First-principles data

CaMoN2 (P63/mmc)
functional: SevenNet-0 (machine-learned potential)
c44: 121.8 GPa
polycrystalline Poisson's ratio ν (Hill average): 0.370
longitudinal wave velocity of the polycrystalline aggregate: 8.967 km s⁻¹
vt (polycrystal): 4.069 km s⁻¹
ΘD (elastic): 619.5 K

SrInAlTeSe3 (Aem2)
functional: DFT (r2SCAN)
remark: without LO-TO splitting
highest-frequency Γ mode without LO–TO splitting: 371 cm-1

KIrTe2 (P-3m1)
functional: SevenNet-0 (machine-learned potential)
atomic volume: 29 Å³/atom

Mg6Zn2N (P4/mmm)
functional: DFT (r2SCAN)
ΔHf: -0.2 eV per atom

FrAu2CuSe2 (C2/m), uniaxial strain ε = +1% along [010]
functional: DFT (r2SCAN)
ε(0): 8

diyttrium triselenide (Fddd)
functional: PET-OMAD-S (machine-learned potential)
atomic volume: 28 Å³/atom

hafnium disilicide (P6222)
functional: rVV10
atomic volume: 16 Å³/atom
experimental value: HfSi2 (Cmcm): volume 16.23 Å³/atom (diffraction)

In2Al3P5 (I-4m2), 2 GPa
functional: DFT-LDA
remark: without LO-TO splitting
highest-frequency Γ mode without LO–TO splitting: 460 cm-1

ZrGeS3Se (Cmc21)
functional: DFT-LDA
ΔHf: -1.1 eV per atom

Ru3CdAl4 (Pmmm)
functional: DFT (PBEsol)
ΔHf: -0.5 eV per atom

MgZn5S2Te4 (P3m1), 6 GPa
functional: DFT-LDA
atomic volume: 23 Å³/atom

Sc3AlN (Cmmm)
functional: DFT-LDA
atomic volume: 16 Å³/atom

CaMgLaAg (F-43m)
functional: r²SCAN+rVV10
ΔHf: -0.2 eV per atom

PtAg3 (Pm-3m), +2% (111) biaxial strain
functional: EAM (force field)
atomic volume: 16 Å³/atom

Al5P2As3 (C2)
functional: GFN1-xTB (tight binding)
bulk modulus B: 68 GPa

MgCdAl4O8 (F-43m)
functional: MACE-MPA-0 (machine-learned potential)
polycrystalline shear modulus in the Voigt-Reuss-Hill approximation: 74.37 GPa
modulus of elasticity (Hill average): 195.4 GPa
highest Γ-point phonon frequency of the simulation cell: 790.8 cm-1
formation energy referenced to the Fd-3m phases of CdAl2O4 and MgAl2O4: 19.06 meV atom⁻¹
polycrystalline Poisson's ratio ν (Hill average): 0.314
longitudinal wave velocity of the polycrystalline aggregate: 7.991 km s⁻¹

Cu2CdSiTe3S (Cm)
functional: MACE-MPA-0+D3(BJ) (machine-learned potential)
bulk modulus B: 56 GPa

HfV4W (F-43m)
functional: hybrid DFT (HSE06)
ΔHf: 0.0 eV per atom

B3As2Sb (Imm2), uniaxial strain ε = +3% along [010]
functional: DFT (r2SCAN)
energy relative to the unstrained structure: 11.14 meV atom⁻¹
stress along the uniaxial loading direction (positive for tension): 7.721 GPa

OsAgO4 (I-4)
functional: OFR2
density of states within about 0.2 eV of the Fermi energy: 0.644 states/eV per atom
spin polarization near EF: 70.34 %
maximum spin magnetic moment on a single atom: 0.475 Bohr magnetons

In2AlGaPAs3 (Cm)
functional: hybrid DFT (HSE06)
highest Γ-point phonon frequency of the simulation cell: 388.9 cm-1
formation energy referenced to the Fmm2 phases of In2Al2PAs3 and In2Ga2PAs3: 0.930 meV atom⁻¹

Eu2Ag2Al (Immm)
functional: DFT (PBEsol)
density ρ: 7.546 g cm⁻³
average nearest-neighbour interatomic distance: 2.883 Å
unit cell dimension a: 4.522 Å
cell length b: 5.783 Å
mean Eu-site bond distance (CN = 15): 3.468 Å

Y2RuZn (P4/mmm)
functional: DFT (r2SCAN)
remark: doubtful
mean carrier speed at the Fermi energy: 4.851 10⁵ m/s

MgTi2Rh (P4mm), 6 GPa
functional: hybrid DFT (HSE06)
computed energy gap: 0.0 eV